First-principles data

NiAs-type magnesium telluride (#194), magnesium-site chromium (CrMg), 1 in 24 by DD-r2SCANH (remark: doubtful) => calculated max. energy gap near E_F 1.251 eV, calculated ε(lowest unoccupied) − ε(highest occupied) 1.251 eV [experiment: undoped MgTe (F-43m): band gap 3.6 eV]
scandium selenide (Sc3Se), (001) film, about 8 Å thick by mBEEF => work function 3.18 eV
cadmium zinc sulfide (CdZn2S3) (#160), zinc-site antimony (SbZn) (site 1 of 2), 1 in 8 by PBEsol+SOC (remark: doubtful: the moment doesn't fit the electron count, so bands are partly filled on this k-mesh) => total spin moment m_s of the cell 0.893 μ_B, maximum local spin moment 0.234 μ_B, maximum absolute local orbital moment 0.003 μ_B
Cs5H4Br (#12) by PET-OMat-S (machine-learned potential) => bulk modulus 9 GPa
ordered WSe0.5Te1.5 (#8), sheet, 1 layer by r2SCAN+rVV10 => calculated band gap 1.28 eV
ScPd4Au5 intermetallic (#2), (0 0 1) slab, 6.1 Å film by HSE06 => calculated band gap 0.00 eV
Ir7Ga (Fm-3m), neutral Ir-on-Ga antisite, 32-atom cell by r2SCAN => mean radial displacement of the defect's first coordination shell (positive outward) -0.013 Å, maximum displacement of a host atom from its unrelaxed position 0.013 Å
Ir5ZnAl4 (P4/mmm), (110) surface, 8.4 Å film by GAM (remark: doubtful: it includes the strain energy of another functional's geometry) => γ_surf 2.50 J m-2
hcp Co (P63/mmc), Zr substituting for Co, 1 in 36 by r2SCAN+rVV10 => DOS within ~0.4 eV of E_F 0.850 states/eV per atom, spin polarisation in the vicinity of the Fermi level -66.74 %, maximum local spin moment 1.903 μ_B
Ni3Nb2Si Laves phase, neutral silicon vacancy defect (VSi), 36-atom cell, from the pure elements by PBEsol => E_f 3.96 eV
Pd3AuZn intermetallic (#15), (0 0 1) slab, 6.8 Å film by PBEsol => DOS within ~0.2 eV of E_F 0.714 states/eV per atom
LaAt3, astatine-site bromine (BrAt) (2-fold site) in a sheet, 1 in 24 by HISS => ionization potential (IP) 6.37 eV
MgLaPd2Al intermetallic (#129), (1 0 0) slab, 6.4 Å film by MVS => DOS within ~0.2 eV of E_F 0.625 states/eV per atom
Mn (I-43m), Cd substituting for Mn (site 3 of 4), 1 in 29 by OFR2 (remark: doubtful) => DOS within ~0.4 eV of E_F 1.068 states/eV per atom, spin polarisation in the vicinity of the Fermi level 8.51 %, total spin moment m_s of the cell 9.269 μ_B, maximum local spin moment 3.147 μ_B
MnGeTe3 (#148) by HSE06 => calculated band gap 0.00 eV
AsSe2 (#12), sheet, 5 layers by HSE06+D3 => energy of cleavage 0.26 J m-2